Simulation summary

[r²SCAN] Fe2SiS4 (iron silicon sulfide) in Pnma, no. 62: atomic volume = 18.2 A^3/atom; vs expt.: volume 18.54 Å³/atom (diffraction)
[r²SCAN] NaCuOsO5 in C2/c, no. 15: atomic volume = 12.5 A^3/atom
[r²SCAN] Pd5Te2 in C2/c: atomic volume = 18.0 A^3/atom
[r2SCAN+rVV10] ordered InSe0.75S0.25 in Pmn21, no. 31: atomic volume = 32.0 A^3/atom
[r²SCAN] ErCu(TeO3)2Br in P21/c: atomic volume = 16.7 A^3/atom; vs expt.: volume 16.88 Å³/atom (293 K, diffraction)
[r²SCAN] FeCoRh4 in P4/mmm, no. 123: atomic volume = 13.2 A^3/atom
[r2SCAN+U] K5UBr8 in I-4, no. 82: atomic volume = 32.5 A^3/atom
[r²SCAN] Ti4AgGa5 in P4/mmm: atomic volume = 15.6 A^3/atom
[r²SCAN] SrCaAgZn in F-43m, no. 216: atomic volume = 27.2 A^3/atom
[r²SCAN] Sc4Cu2AgGa in R-3m, no. 166: atomic volume = 18.2 A^3/atom
[r2SCAN+rVV10] Cs3AgMg2Br8 in P-3m1, no. 164: atomic volume = 36.0 A^3/atom
[r²SCAN] Ti4InC2Sb in P-6m2: atomic volume = 15.0 A^3/atom
[r²SCAN] Y2MnIr4Si3 in P-4m2, no. 115: atomic volume = 16.8 A^3/atom
[r²SCAN] Ni2RhSb6 in P-31m, no. 162: atomic volume = 21.5 A^3/atom
[r²SCAN] Sc6MgCo2 in Immm: atomic volume = 20.5 A^3/atom
[r²SCAN] MgPt5Ag2 in I4/mmm, no. 139: atomic volume = 15.7 A^3/atom
[r²SCAN] CaNi2Sn2 in I4/mmm, no. 139: atomic volume = 20.3 A^3/atom
[r²SCAN] Cs2Cu2PuO6 in R-3m, no. 166: atomic volume = 17.8 A^3/atom
[r²SCAN] Ca2AgZn3Ge4 in P-4m2, no. 115: atomic volume = 19.5 A^3/atom
[r²SCAN] Tl3U2VS6 in C2/m: atomic volume = 25.5 A^3/atom
[r²SCAN] MgFe6Al6 in Immm: atomic volume = 13.8 A^3/atom
[r²SCAN] Pd9GaSn2 in I4mm: atomic volume = 15.6 A^3/atom
[r²SCAN] FeNi8Si2 in Immm, no. 71: atomic volume = 10.9 A^3/atom
[r²SCAN] Pd9Cu2Sb in P4/mmm, no. 123: atomic volume = 14.8 A^3/atom